Computed values

Compound	Symmetry	Case	observed	Method	Computed band gap [eV]
Co-Ni-Cu-In compound CoNiCuIn	Pmmm	-	-	HSE06	0.00
NaCu2PSe2S2	Fmm2	-	-	r²SCANh	2.44
Ca2CdTeO6	R3	-	Ca2CdTeO6 (P21/c): band gap 3.9 eV (powder, diffuse reflectance)	B1WC	3.63
Y-Sc-Cu-Ga compound YScCu2Ga2	P-3m1	P = 3 GPa	-	HSEsol	0.00
baddeleyite-type HfO2	-	+3% uniaxial deformation along [001]	unstrained HfO2 (monoclinic, P21/c): band gap 6.0 eV (approximate)	HSE12	6.25
NbWS2Te2	P-6m2	-	-	r²SCAN+rVV10	0.00
2H-MoTe2	P63/mmc	+4.5% shear strain between [1-100] and [0001]	MoTe2 (P63/mmc): band gap 0.85 eV (ionic gate spectroscopy)	HSE06	1.16
CdZn4SeTe4	R3m	+1.2% biaxial strain in the (10-10) plane	-	r²SCAN	0.71
PdNiGeSi	Pmn21	-	-	HSE06	0.00
indium gallium aluminum phosphide (InGaAl3P5)	R3m	-	-	r²SCAN	1.46
Cd4SSe3	Pm	+1.6% biaxial strain in (001), no Poisson relaxation	-	evGW0@r²SCAN	1.38
CdSc2Se4	P-42m	-	-	HSE06	2.74
ZnAl2SnBi4	I-42m	-	-	r²SCAN	0.00
α-Ti	P63/mmc	+4.5% shear strain between [11-20] and [1-100]	unstrained Ti (P63/mmc): band gap 0 eV (a metal, no gap)	PBEsol	0.00
Au2Cu	Immm	on the lattice of Au2Ag	-	LDA	0.00
Sn6Se2Te3S	C2	-	-	LDA	0.00
CuInSn	P63mc	-	-	r²SCAN	0.00
Zr4C3O	Cmmm	lattice parameters set to Ti4C3O values	-	r²SCAN+rVV10	0.00
rhodium germanide (RhGe2)	I4/mcm	-	-	PBEsol	0.00
Pt2PdGa	Fmmm	-	-	r²SCAN+SOC	0.00
CoNiGeSi3	R3m	+1.6% uniaxial deformation along [0001]	-	HSE06	0.00
MoTaCN	P31m	-	-	LDA	0.00
La3Te2O	C2/m	-	-	r²SCAN	0.00
yttrium scandium nitride (YScN2)	Pmmn	(001) in-plane biaxial strain of -0.75%	-	r²SCANh	0.99